{"compound": "Ni3HgAlGa", "space_group": "No. 47", "method": "GGA-PBEsol", "density of states within about 0.4 eV of the Fermi level [states/eV per atom]": 0.476}
{"compound": "ordered PbSe0.5S0.5", "space_group": "No. 123", "measured": "PbSe0.5S0.5 (alloy, Fm-3m): band gap = 0.33 eV (300 K)", "method": "HSE06", "calculated smallest direct gap [eV]": 0.694}
{"compound": "Na3TeF", "space_group": "No. 221", "system": "+1.5% equibiaxial strain in (001)", "method": "PBEsol+D3(BJ)", "electron effective mass [m_e]": 0.23}
{"compound": "Pd6Ga", "space_group": "No. 148", "method": "HISS", "calculated band gap [eV]": 0.00}
{"compound": "Pt2CuAl4", "space_group": "No. 12", "method": "GGA-PBEsol", "volume [Å³/atom]": 14.4}
{"compound": "AgGaTe2", "space_group": "Amm2", "measured": "AgGaTe2 (I-42d): formation enthalpy = -140.2 kJ/mol", "method": "r²SCAN", "formation energy [eV/atom]": -0.25}
{"compound": "CmPt2", "space_group": "Fd-3m", "system": "+0.5% uniaxial strain along [111]", "method": "HSE06", "calculated band gap [eV]": 0.00}
{"compound": "HfZr2S3Se3", "space_group": "R3", "system": "-1% uniaxial strain along [11-20]", "method": "r2SCAN+D3(BJ)", "mean transverse strain [%]": 0.194}
{"compound": "LaLuO3", "space_group": "No. 156", "method": "GGA-PBEsol", "density [g/cm³]": 8.412, "mean distance to the nearest neighbour [Å]": 2.270, "lattice constant a [Å]": 3.748, "lattice constant c [Å]": 5.873, "mean distance from the Lu site to its 4 nearest neighbours [Å]": 2.183}
{"compound": "Sr2In2Bi", "space_group": "No. 65", "method": "HSE06", "remark": "doubtful: it includes the strain energy of another functional's geometry", "formation energy [eV/atom]": -0.58}
{"compound": "Cd3MnS3Se", "space_group": "No. 38", "method": "MS1", "magnetic moment [μB/atom]": 0.62}
{"compound": "AgAl2S4", "space_group": "No. 111", "method": "r²SCAN", "density [g/cm³]": 3.122, "mean distance to the nearest neighbour [Å]": 2.298, "lattice constant a [Å]": 5.058, "lattice constant c [Å]": 6.029, "mean distance from the S site to its 3 nearest neighbours [Å]": 2.344}
{"compound": "La2Ni4CoSi3", "space_group": "No. 115", "method": "GGA-PBEsol", "formation energy [eV/atom]": -0.64}
{"compound": "B2 CoGa", "space_group": "No. 221", "system": "uniaxial [001] strain of +2.4%", "method": "r²SCAN", "remark": "doubtful: the average over energy may be far from the value at the Fermi level itself, and can even change the other way", "density of states within about 0.2 eV of the Fermi level [states/eV per atom]": 0.556}
{"compound": "MnRhAu", "space_group": "P4/nmm", "method": "PBEsol+DMFT", "largest lasting moment of a d shell in the paramagnet [μB]": 3.698, "largest instantaneous moment of a d shell [μB]": 3.837}
{"compound": "CrMoIr2", "space_group": "No. 10", "system": "at the lattice parameters of CrFeIr2", "method": "LDA", "density of states within about 0.2 eV of the Fermi level [states/eV per atom]": 0.700}